Hf$_2$InC [R3m] by GGA-PBEsol -> cell volume per atom 17.2 Å3/atom
tetragonal SrMoO$_4$ by r²SCAN-L -> cell volume per atom 14.7 Å3/atom; vs lab value: volume 14.59 Å³/atom (diffraction)
MgMoN$_2$ [P6$_3$/mmc], -1% uniaxial strain parallel to [0001] by HSE -> cell volume per atom 9.4 Å3/atom; vs lab value: unstrained MgMoN2 (P63/mmc): volume 9.68 Å³/atom (298 K, diffraction)
TaMo3Ru4Au4 [Imm2] by MACE-MPA-0 (machine-learned potential) -> cell volume per atom 16.0 Å3/atom
PbSnSTe [P21/m] by PET-MAD-S 1.6 (machine-learned potential) -> cell volume per atom 30.6 Å3/atom
Zr$_3$S$_2$Se$_4$ [P$\bar{3}$m1] by HSE06+D3(BJ) -> cell volume per atom 22.9 Å3/atom
Ga$_2$AsSb [Cm] by PET-OMAD-S (machine-learned potential) -> cell volume per atom 25.5 Å3/atom
TiNiAl$_2$ [P4/mmm] by PET-OMat-S (machine-learned potential) -> cell volume per atom 14.0 Å3/atom
RhNiSi$_4$ [R$\bar{3}$m] by r²SCAN -> cell volume per atom 14.0 Å3/atom
Sr$_6$ZrO$_8$ [Fm$\bar{3}$m] by rigid-ion Morse (force field) -> cell volume per atom 17.7 Å3/atom
Na$_3$Cu$_2$AuC$_6$ [C2/m] by r²SCAN -> cell volume per atom 17.3 Å3/atom
KTlCu4Nb2S8 [Pm], -2% biaxial strain in the (100) plane by r²SCAN -> cell volume per atom 22.8 Å3/atom
Au$_5$In [P$\bar{6}$m2] by optPBE-vdW -> cell volume per atom 19.2 Å3/atom
V$_2$IrC [R3m], +1% uniaxial strain parallel to [11$\bar{2}$0] by PET-OMat-S (machine-learned potential) -> cell volume per atom 11.7 Å3/atom
Pb$_3$CdSnS$_5$ [R3m] by HSE -> cell volume per atom 24.8 Å3/atom
BaSr3SiGe3 [Pmm2] by vdW-DF-cx -> cell volume per atom 29.1 Å3/atom
Cu$_2$HgBrCl$_2$I [P1], ε$_{biax}$ = -0.8% in the (001) plane by GGA-PBEsol -> cell volume per atom 26.4 Å3/atom
ZrPtNi$_4$ [F$\bar{4}$3m], pressure: 5 GPa by r²SCAN -> cell volume per atom 12.4 Å3/atom
YNaSSe [Cmmm] by HSE -> cell volume per atom 23.9 Å3/atom
In$_3$Ga$_2$Al$_2$Sb$_7$ [R3m] by r²SCAN -> cell volume per atom 31.7 Å3/atom
Sc3Pd2Cu [P4/mmm] by HSE03 -> cell volume per atom 17.8 Å3/atom
Ti$_3$Cu$_2$ [I4/mmm], pressure: 4 GPa by AM05 -> cell volume per atom 14.0 Å3/atom
Mg$_3$V$_2$O$_8$ [Cmce] by PET-MAD-S 1.6 (machine-learned potential) -> cell volume per atom 11.0 Å3/atom
Hf$_3$Mo [Immm] by GGA-PBEsol -> cell volume per atom 19.7 Å3/atom